Calculated properties

* tetragonal Ti-Co-Sn compound Ti4CoSn (space group P4/mcc): r2SCAN lattice constant a 6.211 Å, lattice constant c 5.308 Å, density 5.986 g/cm³, mean distance to the nearest neighbour 2.533 Å, shortest distance between two atoms 2.509 Å
* tetragonal barium manganese oxide (Ba2MnO4) (space group I4/mmm), Pb substituting for Ba (Pb_Ba), substitution level 1/10: r2SCAN (remark: not the ground state) lattice constant a 3.921 Å, lattice constant c 13.26 Å, mean distance from the doped site to its 9 nearest neighbours 2.705 Å, change in volume per atom -0.457 %
* monoclinic SrSO3 (space group P2_1/m): r2SCAN lattice constant a 4.432 Å, lattice constant b 5.274 Å, lattice constant c 6.290 Å, density 3.939 g/cm³, mean distance to the nearest neighbour 1.751 Å, β of the conventional cell 105.9 °; vs observed: SrSO3 (orthorhombic): density 3.9 g/cm³
* monoclinic TlNbOBr4 (space group C2): r²SCAN+rVV10 lattice constant a 13.06 Å, lattice constant b 3.971 Å, lattice constant c 7.655 Å, density 5.554 g/cm³, mean distance to the nearest neighbour 2.439 Å, β of the conventional cell 107.6 °; vs observed: a = 13.049, b = 4.027, c = 7.706 Å (crystal structure determination, on the paper's own axes)
* triclinic HgCoC4N4Se4 (space group P1): r2SCAN lattice constant a 4.880 Å, lattice constant b 8.328 Å, lattice constant c 8.331 Å
* monoclinic copper tin bismuth selenide (CuSnBiSe3) (space group P2_1/m): HSE06 lattice constant a 8.596 Å, lattice constant b 4.048 Å, lattice constant c 9.049 Å, density 6.715 g/cm³, mean distance to the nearest neighbour 2.676 Å, β of the conventional cell 99.41 °
* cubic scandium rhodium carbide (ScRh3C) (space group Pm-3m), Mg substituting for Sc (Mg_Sc), substitution level 1/8: r2SCAN lattice constant a 4.065 Å, mean distance from the doped site to its 12 nearest neighbours 2.894 Å, change in volume per atom -0.332 %
* hexagonal hafnium nickel germanide (HfNi6Ge6) (space group P6/mmm): r2SCAN lattice constant a 5.068 Å, lattice constant c 7.721 Å, density 9.342 g/cm³, mean distance to the nearest neighbour 2.444 Å, shortest distance between two atoms 2.419 Å
* SrCuO4 (space group P-1): r2SCAN lattice constant a 4.486 Å, lattice constant b 5.691 Å, lattice constant c 6.272 Å, density 4.571 g/cm³, mean distance to the nearest neighbour 1.739 Å, shortest distance between two atoms 1.299 Å
* cubic Pd-Cu-In compound PdCu4In (space group F-43m), Zn substituting for Cu (Zn_Cu), substitution level 1/16: r2SCAN lattice constant a 6.885 Å, mean distance from the doped site to its 6 nearest neighbours 2.430 Å, change in volume per atom 0.675 %
* orthorhombic WMoS2Se2 (space group Pmm2), F substituting for S (F_S) (next to 1 Mo and 2 W), substitution level 1/8: r²SCAN+rVV10 lattice constant a 3.223 Å, lattice constant b 12.74 Å, lattice constant c 5.613 Å, mean distance from the doped site to its 3 nearest neighbours 2.354 Å, change in volume per atom -0.674 %
* CaO4Cl2, ultrathin sheet: r2SCAN lattice constant a 5.720 Å, height between the outermost atoms 4.218 Å